At the optB86b-vdW level, rhombohedral Ca$_4$S$_3$ in #166 shows an atomic volume of 25 Å^3/atom.
At the r²SCAN+rVV10 level, tetragonal ThPtGa$_3$ in #107 shows an atomic volume of 19 Å^3/atom.
According to r2SCAN, tetragonal LaZrPt in #129 has an atomic volume of 26 Å^3/atom.
According to r²SCAN+U, triclinic Ca$_4$Fe$_9$O$_{17}$ in #1 has an atomic volume of 12 Å^3/atom.
At the r²SCAN+rVV10 level, Nb4WSe10 in R3m shows an atomic volume of 22 Å^3/atom.
According to r2SCAN, Nd3Ni4Si4 in Immm has an atomic volume of 17 Å^3/atom.
According to r2SCAN, orthorhombic HoNiGe in #62 has an atomic volume of 17 Å^3/atom.
At the HSE06 level, Zn3WN4 in Pmn21 shows an atomic volume of 12 Å^3/atom.
According to r2SCAN, trigonal Li$_2$BaTe$_2$ in #164 has an atomic volume of 32 Å^3/atom.
At the optB88-vdW level, rhombohedral gallium germanium telluride in #166 shows an atomic volume of 29 Å^3/atom.
According to r²SCAN+rVV10, cubic LaY$_3$O$_6$ in #206 has an atomic volume of 16 Å^3/atom.
According to r²SCAN+U, Ca7Ni12MnO32 in Cm has an atomic volume of 11 Å^3/atom.
According to r²SCAN+rVV10, orthorhombic Hf$_3$Ni$_4$As$_4$ in #71 has an atomic volume of 15 Å^3/atom.
At the r2SCAN level, tetragonal Ti$_3$P in #86 shows an atomic volume of 15 Å^3/atom.
At the r2SCAN level, rhombohedral Ti$_2$V$_2$C$_3$ in #166 shows an atomic volume of 10 Å^3/atom.
According to r2SCAN, GdFeO3-type TbTiO$_3$ has an atomic volume of 12 Å^3/atom.
At the r2SCAN level, triclinic Zn$_7$Ta$_8$VO$_{28}$ in #1 shows an atomic volume of 12 Å^3/atom.
According to r2SCAN, NaHgPO4 in Cmcm has an atomic volume of 13 Å^3/atom.
According to r2SCAN, tetragonal BaGe$_2$P$_2$ in #105 has an atomic volume of 25 Å^3/atom. As measured, BaGe2P2 (P42mc) has a volume of 24.66 Å³/atom (diffraction).
At the r2SCAN level, Ho2GeSi in Amm2, No. 38 shows an atomic volume of 22 Å^3/atom.
According to r²SCAN+rVV10, tetragonal RaSe$_2$S in #113 has an atomic volume of 29 Å^3/atom.
At the r²SCANh level, CuPtAsS2 in Cmc21 shows an atomic volume of 17 Å^3/atom. Experiment gives it a volume of 17.45 Å³/atom (diffraction).
At the r2SCAN level, orthorhombic Mg$_4$TiN$_4$ in #63 shows an atomic volume of 12 Å^3/atom.
According to r2SCAN, rhombohedral AgPb$_{15}$Zr$_{16}$O$_{48}$ in #146 has an atomic volume of 14 Å^3/atom.
At the r²SCAN+rVV10 level, Sc3Rh in P63/mmc (no spin) shows an atomic volume of 20 Å^3/atom.
According to r2SCAN, RhSnTe in Pbca has an atomic volume of 22 Å^3/atom.
According to r2SCAN, trigonal Hf$_{20}$Ag$_3$Sn$_{12}$Ge in #162 has an atomic volume of 21 Å^3/atom.
At the r2SCAN level, In2Al4O9 in P-3c1 shows an atomic volume of 10 Å^3/atom.
According to r2SCAN, hexagonal LaRhIn in #189 has an atomic volume of 23 Å^3/atom.
According to r2SCAN, tetragonal Ta$_4$FeGe in #124 has an atomic volume of 16 Å^3/atom.
According to r2SCAN, orthorhombic ZrSb in #63 has an atomic volume of 24 Å^3/atom.
At the r2SCAN level, monoclinic LaGaTe$_2$ in #11 shows an atomic volume of 30 Å^3/atom.